DFT-HSE06 run on MnAgIn2Te4 (I-42m), +3% biaxial strain in the (001) plane finished: computed energy band gap = 0.00 eV
DFT-r2SCAN run on Ni7Ge2Si2 (P3m1), at 6 GPa finished: volume change = -2.961 %
AM05 run on Fe3Sn (P63/mmc), spins parallel finished: net magnetic moment μ = 1.65 μB/atom; vs lab value: Fe3Sn (P63/mmc): net moment 1.7 μB/atom (at 2 K, by SQUID magnetometry, on a single crystal)
DFT (LDA) run on GaVO4 (Cmcm), +1.5% uniaxial strain along [100] finished: computed direct band gap = 3.248 eV
rev-vdW-DF2 run on Bi4SSeTe4 (R3m), +1% uniaxial strain along [11-20] finished: E_strained − E_unstrained = 0.506 meV atom⁻¹, uniaxial stress σ (positive in tension) = 0.511 GPa
DFT-PBEsol run on Ir4CoAl5 (P4/mmm), +2.4% biaxial strain in the (001) plane, other dimensions held finished: DOS within ~0.2 eV of E_F = 0.244 states/eV per atom, spin polarization around the Fermi energy = 7.79 %, largest single-site spin moment (m_max) = 0.491 Bohr magnetons, mean in-plane normal stress in the tension-positive convention = 11.51 GPa
DFT-PBEsol run on FeCo4Pt6Cu (Pmm2) finished: E_f = -0.10 eV atom⁻¹
DFT-HSE06 run on Mg6GaAl (P4/mmm) finished: computed energy band gap = 0.00 eV
DFT-PBEsol run on BeZn3TeS3 (Amm2) finished: average electron effective mass = 0.20 m0
rVV10 run on C8H8BrNO2 (P21), +6.75% shear strain between [100] and [010] (remark: doubtful: the cell isn't fully relaxed) finished: average electron effective mass = 4.67 m0
DFT-HSE06 run on GaB2As3 (P63mc), -1% biaxial strain in the (0001) plane finished: computed direct band gap = 1.007 eV
MACE-MPA-0 (machine-learned potential) run on CsGdO2 (P63/mmc) finished: average volume per atom = 19.4 A^3/atom